Q: What does HSE06 give for Al2 Ga1 Ti3 (Cmmm)?
A: The computed band gap is 0.00 eV.

Task: estimate the PBEsol result for L12 ZnPt3 (lattice fixed to that of CoPt3).
Answer: computed band gap 0.00 eV

Task: estimate the PBEsol result for Al1 O4 W1 (Cmmm) (+1% biaxial strain parallel to (001)).
Answer: computed band gap 0.00 eV

Q: What does PBEsol+SOC give for WAu5 (P2/m)?
A: The computed band gap is 0.00 eV.

Q: What does B1WC give for Cs2 Na2 Po1 Te1 (Imma)?
A: The computed band gap is 2.48 eV.

Task: estimate the HSE06 result for Ga3Al4Sb7 (R3m).
Answer: computed band gap 1.16 eV

Task: estimate the vdW-DF result for Ca1 Li1 Pd1 Zn1 (R3m).
Answer: computed band gap 0.00 eV

Task: estimate the HSE06 result for F4 La3 Te4 Y1 (P2/m).
Answer: computed band gap 1.28 eV

Q: What does MVS give for MgGeAs2O8 (C2/m)?
A: The computed band gap is 3.22 eV.

Q: What does HISS give for Bi1 Sc3 Se1 Te5 (Cm)?
A: The computed band gap is 1.47 eV.

Q: What does HSEsol+SOC give for Cu2 Sn2 Sr1 (C2/m)?
A: The computed band gap is 0.00 eV.

Task: estimate the CAM-B3LYP result for LiLuC2O6 (R-3) (+0.8% uniaxial strain along [0001]).
Answer: computed band gap 9.90 eV

Q: What does BEEF-vdW give for As1 Ga3 In1 P3 (P3m1)?
A: The computed band gap is 0.52 eV.

Task: estimate the PBEsol+D3(BJ) result for As1 Au1 Sr2 (Fm-3m).
Answer: computed band gap 0.35 eV

Q: What does AM05 give for F1 K2 N2 (C2/m)?
A: The computed band gap is 0.00 eV.

Q: What does AM05 give for Al1 Cu1 Mg2 Se4 (I-42m) (+1.5% biaxial strain parallel to (100))?
A: The computed band gap is 1.40 eV.

Task: estimate the HSE06 result for In2 Pt1 Zn1 (P63/mmc).
Answer: computed band gap 0.00 eV

Task: estimate the DD-RSH-CAM result for Mg8 S1 Se1 Te6 (Pm).
Answer: computed band gap 3.79 eV

Experiment gives unstrained TaRuSi (Ima2) a band gap of 0 eV (a metal, no gap).
Task: estimate the HSE06 result for TaRuSi (Cmcm) (on the lattice of TaCoSi).
Answer: computed band gap 0.00 eV

As measured, unstrained BP (F-43m) has a band gap of 2.1 eV.
Task: estimate the MVS result for wurtzite boron phosphide (+2.25% biaxial strain parallel to (11-20)).
Answer: computed band gap 1.13 eV

Experiment gives Ga (phase not stated) a band gap of 0 eV (a metal, no gap).
Q: What does WC give for Ga (Cmcm)?
A: The computed band gap is 0.00 eV.

Q: What does PBEsol give for Rb2LiYBr6 elpasolite (Fm-3m)?
A: The computed band gap is 3.99 eV.

Q: What does HSE06 give for Mn2 W1 (Fd-3m)?
A: The computed band gap is 0.00 eV.

Experimentally, unstrained In1 Ni3 (P63/mmc) has a band gap of 0 eV (a metal, no gap).
Q: What does LDA give for In1 Ni3 (Pm-3m) (uniaxial strain ε = +2.4% along [001])?
A: The computed band gap is 0.00 eV.

In experiments on unstrained W2B (I4/mcm), the band gap is 0 eV (a metal, no gap).
Task: estimate the WC result for ditungsten boride (I4/mcm) (uniaxial strain ε = +4.5% along [100]).
Answer: computed band gap 0.00 eV

Task: estimate the HSE06 result for Ru1 Si2 Y1 Zn1 (I-4m2).
Answer: computed band gap 0.00 eV

Q: What does HSE06 give for Ta3 W2 Zr1 (P4/mmm) (uniaxial strain ε = +2% along [001])?
A: The computed band gap is 0.00 eV.

When unstrained SiC (4H, P63mc) is measured, the band gap is 3.27 eV (indirect).
Q: What does HSE03 give for 4H-silicon carbide (+1% biaxial strain parallel to (10-10))?
A: The computed band gap is 2.79 eV.

Task: estimate the HSE06 result for Sc3InN4 (Pm-3m).
Answer: computed band gap 1.44 eV

Task: estimate the HSE12s result for TaNb3C3 (R3m).
Answer: computed band gap 0.00 eV

Task: estimate the HSEsol result for Mg2 O3 Zn1 (C2/c).
Answer: computed band gap 4.44 eV

Q: What does PBEsol give for eta-AuSn4 (Ccce) (-0.8% biaxial strain parallel to (001))?
A: The computed band gap is 0.00 eV.